First-principles data

Q: What does GFN1-xTB (tight binding) give for Nb2W2Se7Te (Cm) (-1.5% biaxial strain in the (100) plane)?
A: The density of states N(E) averaged over approximately EF ± 0.4 eV is 0.565 states/eV per atom, the energy difference ΔE with respect to the unstrained lattice is 3.020 meV atom⁻¹ and the mean in-plane stress (negative in compression) is -1.689 GPa.

Task: estimate the SevenNet-l3i5 (machine-learned potential) result for cubic perovskite BaZrO₃ (P4mm starting geometry).
Answer: total-energy difference E − E_Pm-3m 0.00 meV atom⁻¹

Q: What does MACE-MPA-0 (machine-learned potential) give for Si₃CSn₂ (P3m1, no. 156) (at 8 gigapascals)?
A: The volume is 17.2 Å³/atom.

Experiment gives SrSnO3 (Pnma) at ambient pressure a volume of 13.13 Å³/atom (diffraction).
Q: What does PBEsol give for cubic SrSnO₃ (at 2.5 gigapascals)?
A: The volume is 13.2 Å³/atom.

Q: What does PBEsol give for ordered Na₀.₅Li₀.₅S (P6₃/mmc, no. 194) (under uniaxial strain of -0.8% in the [1-100] direction)?
A: The directionally averaged hole effective mass (harmonic mean) is 0.680 m₀, the energy difference ΔE with respect to the unstrained lattice is 0.198 meV atom⁻¹ and the tension-positive uniaxial stress is -0.362 GPa.

Q: What does PBEsol give for Sr2TiSnO6 (P4/mmm)?
A: The density ρ is 5.752 g cm⁻³, the nearest-neighbor distance averaged over all atoms is 2.123 Å, the a-axis length is 3.989 Å, the c-axis lattice parameter is 7.943 Å and the average distance from the Sr site to the atoms in its nearest-neighbour shell is 2.806 Å.

Task: estimate the rev-vdW-DF2 result for ordered MoSTe₀.₅Se₀.₅ (P3m1, no. 156) (under uniaxial strain of +0.5% in the [11-20] direction).
Answer: energy difference ΔE with respect to the unstrained lattice 0.232 meV atom⁻¹ and tension-positive uniaxial stress 0.849 GPa

Q: What does MS2 give for α-CsSnI₃ (remark: doubtful: the gap is so narrow that the bands may be crossed or inverted)?
A: The computed minimum direct band gap is 0.117 eV.

Task: estimate the AM05 result for FeCo2Pt (Pmm2) (+2.4% uniaxial strain along [010], other dimensions held).
Answer: magnetic moment per atom 1.58 μB/atom

Q: What does PET-OMat-S (machine-learned potential) give for Hf₂Ti₂VN₅ (I4/mmm, no. 139)?
A: The formation energy is -1.61 eV/atom.

In experiments on Ir (Fm-3m), the bulk modulus is 373 GPa (fcc, 298 K, from single-crystal elastic constants).
Q: What does PBE give for fcc Ir (Fm-3m, no. 225)?
A: The bulk modulus is 351 GPa.

Q: What does PET-OMat-S (machine-learned potential) give for CsCl-type VMn (remark: without LO-TO splitting)?
A: The highest Γ-point phonon frequency is 246 cm⁻¹.

Task: estimate the GFN1-xTB (tight binding) result for Ge₃C (P6₃mc, no. 186).
Answer: C44 36.30 GPa, Poisson's ratio (Voigt–Reuss–Hill average) 0.339, theoretical Vickers hardness (Hv, empirical model) 5.074 GPa, longitudinal sound speed in the polycrystalline material 5.183 km s⁻¹, transverse acoustic velocity vT in polycrystalline form 2.558 km s⁻¹ and θD from elastic constants 322.8 K

Q: What does PBE give for W3MoGeSi7 (I4mm) (-3% biaxial strain in the (110) plane)?
A: The a-axis length is 4.555 Å, the c-axis lattice parameter is 15.34 Å, the density ρ is 9.572 g cm⁻³, the nearest-neighbor distance averaged over all atoms is 2.537 Å, the shortest Si–neighbor distance in the first coordination shell is 2.519 Å and the maximum first-shell bond length around silicon is 2.639 Å.

Q: What does PBE give for ordered BaHf₀.₅Zr₀.₅O₃ (Fm-3m, no. 225) (remark: doubtful: it includes the strain energy of another functional's geometry)?
A: The formation energy is -3.32 eV/atom.

Task: estimate the PBE result for ordered SnS₀.₂₅Se₁.₇₅ (Pm, no. 6) (lattice fixed to that of W₄SSe₇).
Answer: density of states N(E) averaged over approximately EF ± 0.4 eV 0.474 states/eV per atom